compound & symmetry & case & theory & remark & result & lab value \\
\hline
Li5BiO5 & C2/m & - & MACE-MPA-0 (machine-learned potential) & without LO-TO splitting & ω$_{max}$(Γ) 602 1/cm & - \\
Ta6O & C2/m & - & r2SCAN+SOC & - & mean density of states in a window of roughly ±0.4 eV centred on E$_{F}$ 0.586 states/eV per atom & - \\
rutile tantalum dioxide & - & - & v2-sregTM & - & calculated bandgap energy 0.00 eV & TaO2 (P42/mnm): band gap 0.3 eV (film, spectroscopic ellipsometry) \\
Cu$_{2}$Ge$_{2}$PBi$_{3}$ & C2, #5 & - & PET-MAD-S 1.6 (machine-learned potential) & - & arithmetic mean of the Voigt and Reuss shear moduli 15.99 GPa; VRH-averaged elastic modulus E 43.71 GPa; polycrystalline Poisson's ratio ν (Hill average) 0.367; polycrystalline P-wave velocity 3.201 km s⁻¹; aggregate shear-wave velocity V$_{S}$ 1.469 km s⁻¹; Θ$_{D}$ (elastic) 166.2 K & - \\
NaAgGaAlO$_{4}$ & C2, #5 & - & r2SCAN meta-GGA & - & calculated bandgap energy 1.56 eV & - \\
HgSb$_{2}$SeSCl$_{2}$ & Cm, #8 & -1% equibiaxial strain in (100) & HSE06 hybrid DFT & - & maximum first-shell Hg–neighbour separation r$_{max}$ 3.883 Å & - \\
AgCu2SbS4 & I-42m & - & HSE06 hybrid DFT & doubtful: it includes the strain energy of another functional's geometry & E$_{f}$ -0.26 eV atom⁻¹ & - \\
Ga3AlNSb3 & R3m & - & MVS & - & 589 nm reflectivity 27.73 %; optical constant n at 589 nm 3.167; extinction coefficient k at 589 nm 0.406; optical constant n at 193 nm 1.281; extinction coefficient k at 193 nm 2.498 & - \\
MgHg2Zn3Se6 & Pmm2 & - & r2SCAN meta-GGA & - & calculated minimum direct energy gap 0.922 eV & - \\
NiCr$_{2}$TiSe$_{6}$ & R3, #146 & - & r2SCAN meta-GGA & - & net magnetic moment μ 0.40 μB per atom & - \\
Yb$_{3}$Ag$_{2}$HgGe$_{3}$ & Imm2, #44 & - & r2SCAN meta-GGA & - & ρ$_{calc}$ 10.08 g/cm3; average nearest-neighbour interatomic distance 2.809 Å; a-axis length 8.531 Å; unit cell dimension b 12.46 Å; lattice parameter c 7.146 Å & - \\
B2 iron monoaluminide & - & shear strain of +3% between the [001] and [110] directions & r2SCAN+SOC & - & mean density of states in a window of roughly ±0.2 eV centred on E$_{F}$ 1.002 states/eV per atom; maximum site-projected spin moment 0.905 μB; magnitude of the largest atomic orbital magnetic moment 0.047 μB & unstrained FeAl (Pm-3m): ordered moment 0 μB (for Fe) \\
W$_{2}$Fe$_{3}$Si & P6$_{3}$/mmc, #194 & two-up, one-down spin sequence & r2SCAN meta-GGA & - & net magnetic moment μ 0.22 μB per atom & - \\
Cs2Cd2AsBi & P4mm & - & GGA-PBEsol & - & mean density of states in a window of roughly ±0.2 eV centred on E$_{F}$ 0.074 states/eV per atom & - \\
MnAl$_{2}$TiO$_{6}$ & R3, #146 & -0.5% equibiaxial strain in (0001) & r2SCAN+rVV10 & not the ground state & maximum site-projected spin moment 4.193 μB; elastic strain energy 0.748 meV atom⁻¹; ⟨σ$_{∥}$⟩ (tension positive) -2.552 GPa & - \\
CaTlO$_{6}$I & P312, #149 & - & GGA-PBEsol & - & electron effective mass 0.40 mₑ & - \\
TlInF$_{6}$ & R$\bar{3}$, #148 & - & TASK & - & calculated minimum direct energy gap 4.441 eV & - \\
Sc$_{3}$Ru$_{2}$Ga & P4/mmm, #123 & -1% equibiaxial strain in (001) & HSE06 hybrid DFT & - & mean density of states in a window of roughly ±0.2 eV centred on E$_{F}$ 0.367 states/eV per atom; elastic strain energy 2.450 meV atom⁻¹; ⟨σ$_{∥}$⟩ (tension positive) -2.575 GPa & - \\
BaGd$_{2}$NiO$_{5}$ & Immm, #71 & - & HSE06 hybrid DFT & - & net magnetic moment μ 1.78 μB per atom & - \\
Cu$_{2}$Bi$_{2}$ZrO$_{4}$SeS & Cmcm, #63 & - & MACE-MPA-0 (machine-learned potential) & without LO-TO splitting & ω$_{max}$(Γ) 587 1/cm & - \\
Fe$_{2}$Pt$_{2}$PdNi & P4mm, #99 & - & PBEsol+SOC & - & mean density of states in a window of roughly ±0.2 eV centred on E$_{F}$ 1.026 states/eV per atom; maximum site-projected spin moment 2.880 μB; magnitude of the largest atomic orbital magnetic moment 0.067 μB & - \\
Ni$_{5}$Sn & R32, #155 & NSP calculation & TM & - & mean density of states in a window of roughly ±0.4 eV centred on E$_{F}$ 1.516 states/eV per atom & - \\
V$_{2}$Ir$_{5}$Mn & Amm2, #38 & at the lattice parameters of Ta$_{2}$Ir$_{5}$Mn & r2SCAN meta-GGA & doubtful & mean density of states in a window of roughly ±0.2 eV centred on E$_{F}$ 0.673 states/eV per atom; spin polarization near the Fermi level -15.97 %; maximum site-projected spin moment 3.639 μB & - \\
Cu$_{2}$C$_{2}$N$_{2}$SeS & Pm, #6 & - & PBEsol+D3(BJ) & doubtful: it includes the strain energy of another functional's geometry & E$_{f}$ 0.27 eV atom⁻¹ & - \\